When the point defect Cr_Mn in MnFe3Co3 (Fmm2, no. 42) (14.3% Cr) is calculated with DFT (PBEsol) (remark: doubtful), the cell length a is 2.768 Å, the b is 3.968 Å, the unit-cell parameter c is 27.70 Å, the mean dopant–neighbour distance over the 8 closest atoms is 2.413 Å and the relative change in volume per atom is 0.265 %.

When BaSrTe2 (P4/mmm) is calculated with HSE06 hybrid DFT, the cell length a is 4.868 Å, the unit-cell parameter c is 6.882 Å, the mass density is 4.890 g/cc, the nearest-neighbor distance averaged over all atoms is 3.441 Å and the shortest interatomic distance is 3.441 Å.

When the point defect Rh_Ir in Cs3IrO4 (I4/mmm, no. 139) (1 in 4) is calculated with r2SCAN meta-GGA, the cell length a is 6.823 Å, the unit-cell parameter c is 7.841 Å, the mean dopant–neighbour distance over the 4 closest atoms is 1.861 Å and the relative change in volume per atom is -0.284 %.

We ran DFT (PBEsol) on Ni substituting for Pd in Pt5Pd3 (R-3m) (1 in 12) and found that its cell length a is 5.495 Å, its unit-cell parameter c is 13.50 Å, its mean dopant–neighbour distance over the 12 closest atoms is 2.716 Å and its relative change in volume per atom is -0.664 %.

We ran DFT (PBEsol) on Ni12AgSn3 (P4/mmm, no. 123) and found that its cell length a is 3.671 Å and its unit-cell parameter c is 14.62 Å.

We ran r2SCAN meta-GGA on Pt substituting for Ni (site 3 of 5) in Mn2Fe3Ni7 (F222) (7.14% Pt) and found that its cell length a is 5.022 Å, its b is 7.399 Å, its unit-cell parameter c is 15.10 Å, its mean dopant–neighbour distance over the 12 closest atoms is 2.582 Å and its relative change in volume per atom is 2.243 %.

When ZnLuGaSeTe3 (P1, no. 1) is calculated with HSE06 hybrid DFT, the cell length a is 5.957 Å, the b is 5.991 Å, the unit-cell parameter c is 7.646 Å, the mass density is 5.587 g/cc, the nearest-neighbor distance averaged over all atoms is 2.574 Å and the average bond length from Ga to its 4 closest atoms is 2.591 Å.

When the point defect Ti_Hf (site 1 of 2) in Hf4C2AsTe (P-6m2, no. 187) (1 in 16) is calculated with r2SCAN meta-GGA, the cell length a is 3.464 Å, the unit-cell parameter c is 12.72 Å, the mean dopant–neighbour distance over the 3 closest atoms is 2.269 Å and the relative change in volume per atom is -0.757 %.

As measured, Ba2Cd (I4/mmm) has a = 4.272, c = 15.2 Å (diffraction). When Ba2Cd (I4/mmm) is calculated with r2SCAN meta-GGA, the cell length a is 4.292 Å, the unit-cell parameter c is 15.46 Å, the mass density is 4.515 g/cc, the nearest-neighbor distance averaged over all atoms is 3.631 Å and the shortest interatomic distance is 3.631 Å.

We ran r2SCAN meta-GGA on N substituting for O in MnRhAsO (P4/nmm) (1 in 8) and found that its cell length a is 3.944 Å, its unit-cell parameter c is 8.920 Å, its mean dopant–neighbour distance over the 4 closest atoms is 1.962 Å and its relative change in volume per atom is -0.455 %.

We ran r2SCAN meta-GGA on the point defect Ga_B in In2AlBAs4 (Amm2, no. 38) (1 in 4) and found that its cell length a is 4.027 Å, its b is 8.061 Å, its unit-cell parameter c is 11.61 Å, its mean dopant–neighbour distance over the 4 closest atoms is 2.535 Å and its relative change in volume per atom is 2.422 %.

We ran r2SCAN meta-GGA on H substituting for O (6-fold site) in SrCu2O3 (Cmmm) (1 in 18) and found that its cell length a is 3.959 Å, its b is 11.33 Å, its unit-cell parameter c is 3.527 Å, its mean dopant–neighbour distance over the 2 closest atoms is 1.749 Å and its relative change in volume per atom is -0.015 %.

When the point defect Cs_K in KAuS3 (C2/c, no. 15) (1 in 6) is calculated with r2SCAN meta-GGA, the cell length a is 6.393 Å, the b is 12.32 Å, the unit-cell parameter c is 7.283 Å, the mean dopant–neighbour distance over the 5 closest atoms is 3.454 Å and the relative change in volume per atom is 2.520 %.

We ran r2SCAN meta-GGA on the point defect As_Se in Mg2Zn2SeTe3 (Pm, no. 6) (1 in 4) and found that its cell length a is 7.542 Å, its b is 4.347 Å, its unit-cell parameter c is 7.638 Å, its mean dopant–neighbour distance over the 4 closest atoms is 2.504 Å and its relative change in volume per atom is -0.184 %.

Experimentally, YbCuAs2 (P4/nmm) has a = 3.841, c = 9.729 Å (ZrCuSi2 type, 20 K, neutron powder diffraction). When YbCuAs2 (P4/nmm, no. 129) is calculated with r2SCAN meta-GGA (remark: doubtful), the cell length a is 3.896 Å.

We ran r2SCAN meta-GGA on ZrAgCu (P-6m2, no. 187) and found that its cell length a is 4.543 Å and its unit-cell parameter c is 2.827 Å.

When La2Mo2C3 (C2/m) is calculated with r2SCAN meta-GGA, the cell length a is 12.45 Å, the b is 3.482 Å, the unit-cell parameter c is 6.004 Å, the mass density is 7.250 g/cc, the nearest-neighbor distance averaged over all atoms is 2.220 Å and the interaxial angle β in the conventional cell is 117.1 deg.

When HfTa4VC4 (P2/m, no. 10) is calculated with r2SCAN meta-GGA, the cell length a is 5.422 Å, the b is 3.134 Å and the unit-cell parameter c is 7.632 Å.

Measurements on ZrMo2 (Fd-3m) find a = 7.58 Å (C15). When C15 ZrMo2 (Fd-3m, no. 227) is calculated with r2SCAN meta-GGA, the cell length a is 7.600 Å.

We ran HSE06 hybrid DFT on the point defect Ir_Ni in BaNiO2 (Cmcm, no. 63) (1 in 8) and found that its cell length a is 5.752 Å, its b is 9.161 Å, its unit-cell parameter c is 4.846 Å, its mean dopant–neighbour distance over the 4 closest atoms is 2.032 Å and its relative change in volume per atom is 1.347 %.

We ran DFT (PBEsol) on the point defect Zn_Al (next to 6 Al, 6 Fe and 2 Mn) in MnFe5Al6 (Cmmm, no. 65) (1 in 18) and found that its cell length a is 4.030 Å, its b is 12.13 Å, its unit-cell parameter c is 5.740 Å, its mean dopant–neighbour distance over the 14 closest atoms is 2.642 Å and its relative change in volume per atom is 0.072 %.

We ran r2SCAN meta-GGA on the point defect Te_P (site 1 of 2) in B7N5P2 (R3m, no. 160) (16.7% Te) and found that its cell length a is 2.737 Å, its unit-cell parameter c is 49.19 Å, its mean dopant–neighbour distance over the 4 closest atoms is 2.148 Å and its relative change in volume per atom is 2.325 %.

In the lab, CeCu2Si2 (I4/mmm) shows a = 4.103, c = 9.926 Å (ThCr2Si2 type, polycrystal, cast sample, <200 ppm Fe, X-ray Guinier powder). We ran r2SCAN meta-GGA on CeCu2Si2 (I4/mmm) and found that its cell length a is 4.066 Å, its unit-cell parameter c is 9.748 Å, its mass density is 6.662 g/cc, its nearest-neighbor distance averaged over all atoms is 2.522 Å and its shortest interatomic distance is 2.360 Å.

When Pu2Ni2In (P4/mbm) is calculated with DFT (PBEsol) (remark: not the ground state), the cell length a is 7.092 Å and the unit-cell parameter c is 3.752 Å.

We ran r2SCAN meta-GGA on B substituting for C (site 2 of 2) in CsCaCO3F (P-62m) (1 in 6) and found that its cell length a is 9.317 Å, its unit-cell parameter c is 4.562 Å, its mean dopant–neighbour distance over the 3 closest atoms is 1.365 Å and its relative change in volume per atom is 0.456 %.

When the point defect Ga_Si (site 1 of 3) in Nb2W3Si3C8 (P3m1, no. 156) (8.33% Ga) is calculated with r2SCAN meta-GGA, the cell length a is 3.183 Å, the unit-cell parameter c is 22.42 Å, the mean dopant–neighbour distance over the 4 closest atoms is 2.046 Å and the relative change in volume per atom is 0.433 %.

When Ti4In (Immm, no. 71) is calculated with r2SCAN meta-GGA, the cell length a is 3.074 Å, the b is 3.925 Å, the unit-cell parameter c is 14.98 Å, the mass density is 5.629 g/cc, the nearest-neighbor distance averaged over all atoms is 2.841 Å and the shortest interatomic distance is 2.812 Å.

When Bi substituting for Nb in HfNbTe4 (P-3m1) (1 in 4) is calculated with r2SCAN+D3(BJ), the cell length a is 3.947 Å, the unit-cell parameter c is 13.42 Å, the mean dopant–neighbour distance over the 6 closest atoms is 3.007 Å and the relative change in volume per atom is 5.192 %.

When the point defect Zn_Pd (next to 8 Ni and 4 Pd) in PtPd3Ni4 (C2/m, no. 12) (1 in 12) is calculated with r2SCAN meta-GGA (remark: doubtful: the cells may differ in a second way, such as a distortion that only some of them made, so their differences needn't come from the stated change), the cell length a is 5.375 Å, the b is 5.377 Å, the unit-cell parameter c is 7.657 Å and the relative change in volume per atom is -0.367 %.

We ran HSE06+D3 on GeSbSe (C2/m) and found that its cell length a is 11.69 Å, its b is 4.135 Å, its unit-cell parameter c is 7.079 Å, its mass density is 5.312 g/cc, its nearest-neighbor distance averaged over all atoms is 2.480 Å and its interaxial angle β in the conventional cell is 91.71 deg.

We ran r2SCAN meta-GGA on SrPd2Ga (P63/mmc, no. 194) and found that its cell length a is 4.376 Å and its unit-cell parameter c is 10.53 Å.

When ordered MoSe0.75Te1.25 (Pm, no. 6) is calculated with r2SCAN+rVV10, the cell length a is 5.978 Å, the b is 3.454 Å and the unit-cell parameter c is 13.83 Å.